Calculated properties

According to DFT (PBE), the ordered KCl₀.₈Br₀.₂(112̄0) surface (R3̄m) (film 9.1 angstroms in thickness) has a theoretical bandgap of 4.04 eV.

According to PBE+D3(BJ), TiSnS₂Te₂ (P3m1) (remark: doubtful) has a density of states within about 0.4 eV of the Fermi energy of 0.549 states/eV per atom.

At the optB88-vdW level, a 2D sheet of HfSSe (C2/m) (3-layer stack) shows a VBM depth below vacuum of 6.11 eV.

At the DFT-LDA level, Ge₃HfSi₂N₈ (C2) shows a ΔEf of -0.88 eV per atom.

In experiments on NbC (Fm-3m), the work function is 3.8 eV. According to DFT (PBE), the rock-salt niobium monocarbide(001) surface (film 11.1 angstroms in thickness) has a vacuum work function of 3.68 eV.

At the DFT (PBEsol) level, the ordered Mg₀.₂₅Zn₀.₇₅O(112̄0) surface (P3m1) (film 6.5 angstroms in thickness) shows a VBM depth below vacuum of 5.92 eV.

At the PW91 level, a neutral S vacancy in Nb2SC MAX phase (P63/mmc) (32-atom cell, from the pure elements) (remark: doubtful: it includes the strain energy of another functional's geometry) shows an E_form of 2.17 eV.

At the HSE06@PBE level, ordered Ge₀.₅Si₂.₅N₄ (Pm) shows a theoretical width of the largest electronic gap close to EF of 5.436 eV and a theoretical HOMO-LUMO energy gap ΔEHL of 5.436 eV.

At the DFT (r2SCAN) level, Ag₂Cu₃NiSn₂ (Amm2) shows a density of states within about 0.4 eV of the Fermi energy of 0.373 states/eV per atom.

At the DFT (r2SCAN) level, the ordered Sn₀.₅Ge₀.₅(112̄0) surface (R3̄m) (H-passivated thin film, t = 8.6 Å) (remark: doubtful: it includes the strain energy of another functional's geometry) shows an E_surf with the bulk solid and H₂ molecules as reference states of 0.254 J m⁻².

In experiments on Ca3NSb (Pm-3m), the volume is 22.87 Å³/atom (diffraction). According to DFT (PBEsol), antiperovskite Ca₃NSb has a cell volume per atom of 22.3 Å3/atom.

At the PBE+D3(BJ) level, ordered Mg₀.₅Cd₀.₅S (Cm) shows a theoretical bandgap of 2.04 eV.

According to MACE-MPA-0+D3(BJ) (machine-learned potential), a neutral Si-on-Ge antisite defect (Si_Ge) in ordered Ge₀.₅Si₀.₅O₂ (P4̄2₁m) (vs. pure elements, 24 atoms/cell) has an E_form of -2.88 eV.

At the HSE06@PBE level, a (11-20) film of Ga3Al2Sb5 (about 9 Å thick ({110} on the underlying cubic axes), with As for the outermost Sb) shows a VBM depth below vacuum of 5.11 eV.

According to DFT (PBE), substitutional S on the As site (S_As) (site 1 of 4) in Ga₃PAs₂ (Cm) (substituted fraction x = 1/8) has a theoretical width of the largest electronic gap close to EF of 0.553 eV and a theoretical HOMO-LUMO energy gap ΔEHL of 0.000 eV.

At the DFT (PBE) level, the NaLiGaH₂(110) surface (I4mm) (film 8.5 angstroms in thickness) shows a surface energy of 0.20 J m⁻².

According to DFT (PBE), a (101̄0) slab of GaN (gallium(III) nitride) (~8 Å thick) has a theoretical bandgap of 1.72 eV.

According to DFT (PBEsol), Ti₄CN₃ (R3̄m) has a density of states within about 0.4 eV of the Fermi energy of 0.361 states/eV per atom.

At the DFT-LDA level, a sheet of PbGePBr (Pmn21) (1 layer) shows a VBM depth below vacuum of 5.47 eV.

According to DFT-LDA, a neutral C vacancy (V_C) (site 2 of 4) in ordered Sn₀.₂₅Si₀.₇₅C (P3m1) (32-atom simulation cell) (remark: doubtful) has a net magnetic moment of the simulation cell (spin only) of 0.468 μB and a largest on-site spin moment of 0.079 μB.

At the PET-OMAD-S (machine-learned potential) level, WP (tungsten phosphide) (P6̄m2) shows a ΔEf of -0.49 eV per atom.

At the DFT (r2SCAN) level, a neutral Pb vacancy (site 3 of 3) in Pb5S3Se2 (C2/m) (30-atom cell) shows a theoretical width of the largest electronic gap close to EF of 0.971 eV and a theoretical HOMO-LUMO energy gap ΔEHL of 0.000 eV.

As measured, Bi2Te3 (R-3m) has an ionisation energy of 5.3 eV (photoemission threshold). At the r2SCAN+D3(BJ) level, a sheet of Bi2Te3 (R-3m) (3 layers) shows a VBM depth below vacuum of 5.02 eV.

At the r2SCAN+D3(BJ) level, ZrSn3Se2S6 (C2/m) shows an effective mass of electrons of 0.54 m_0.